Simulation summary

TiPdNiSi (F-43m); MACE-MPA-0 (machine-learned potential) (remark: doubtful: the cell is unstable against strain in DFT); C11: 119.5 GPa; C12: 165.5 GPa; C44: 24.47 GPa
Sc2NbVO7 (Cm); SOGGA; heat of formation: -2.95 eV atom⁻¹
trigonal CdZnS2 (P3m1), -1% biaxial strain in the (0001) plane; Stillinger-Weber (force field); strain-induced change in total energy: 2.163 meV atom⁻¹; mean in-plane stress σ_∥ (positive = tensile): -1.564 GPa
pyrochlore Sc2Si2O7 (Fd-3m), at 2 GPa; r2SCAN; atomic volume: 9.0 Å3/atom; vs experiment: Sc2Si2O7 (C2/m) at ambient pressure: volume = 11.47 Å³/atom (diffraction)
monoclinic Sr2PdSn3 (Cm); rev-vdW-DF2; average DOS within approximately ±0.2 eV of the Fermi level: 0.440 states/eV per atom
cubic Mn2CoSn (F-43m); MACE-MPA-0 (machine-learned potential); atomic volume: 13.8 Å3/atom
orthorhombic Cs3BrCl2 (Cmcm); PBEsol; heat of formation: -1.96 eV atom⁻¹
tetragonal KAlSiO4 (I-4), +2.4% biaxial strain in the (110) plane; LDA; calculated electronic band gap: 4.35 eV
orthorhombic SrMgInAl2 (Imm2); r2SCAN; atomic volume: 24.9 Å3/atom
P2S (P21/m); HSE06+D3(BJ) (remark: doubtful: it includes the strain energy of another functional's geometry); heat of formation: -0.11 eV atom⁻¹; vs experiment: P4S2 (phase not stated): formation enthalpy = -104 kJ/mol (298 K)
tetragonal SrCaAl (P4/nmm), on the lattice of SrCaZn; HSE06; calculated electronic band gap: 0.00 eV
NiSi2 (Fm-3m), +0.75% biaxial strain in the (110) plane; PBEsol; lowest optical phonon frequency at Γ (imaginary shown as negative): 299.5 cm⁻¹
H2Pb2SOI2 (Cm); r2SCAN (remark: doubtful: it includes the strain energy of another functional's geometry); heat of formation: -0.81 eV atom⁻¹
triclinic NaAgHgGeSSe3 (P1), -2% biaxial strain in the (010) plane; PET-OMat-S (machine-learned potential) (remark: without LO-TO splitting); maximum zone-center phonon frequency (no LO-TO splitting): 344 cm⁻¹
orthorhombic Mg2CdZnO4 (Amm2); PBEsol (remark: doubtful); orientationally averaged electronic relative permittivity ε_r,∞: 4.210; lattice thermal conductivity (κ_xx + κ_yy + κ_zz)/3 at 300 K: 17.16 W/mK; lattice thermal conductivity (κ_xx + κ_yy + κ_zz)/3 at 300 K with one isotope per element: 18.02 W/mK; isotropically averaged refractive index n(λ → ∞): 2.052
tetragonal WRu2Cu (P4/mmm); PBEsol; atomic volume: 13.6 Å3/atom
HfAuCu4 (F-43m), +2% biaxial strain in the (001) plane; PET-OMat-S (machine-learned potential) (remark: without LO-TO splitting); maximum zone-center phonon frequency (no LO-TO splitting): 320 cm⁻¹
In3GaAl3As7 (R3m); LDA (remark: doubtful: the gap is so narrow that the bands may be crossed or inverted); calculated minimum vertical band gap: 0.052 eV
triclinic copper selenite (P-1); PBEsol+DMFT (remark: not the ground state); calculated electronic band gap: 3.55 eV; vs experiment: CuSeO3 (phase not stated): band gap = 3.9 eV
hexagonal NbPdSi (P63/mmc); r2SCAN; mass density: 8.283 g/cm³; average nearest-neighbor distance: 2.592 Å; a: 4.261 Å; c-axis length: 5.799 Å; average distance from the Si site to its 11 nearest neighbors: 2.756 Å
tetragonal NiIn4Cu2 (I4/mmm); PBEsol; bulk elastic modulus: 93 GPa
tetragonal LaCuZnGa2 (I-4m2); r²SCAN+D3(BJ)-ATM; average DOS within approximately ±0.2 eV of the Fermi level: 0.369 states/eV per atom
tetragonal MgY2Cu (P4/mmm); PBEsol; elastic-constant Debye temperature T_D: 259.6 K
trigonal NaGeP (P3m1); PBEsol; isotropically averaged refractive index n(λ → ∞): 3.288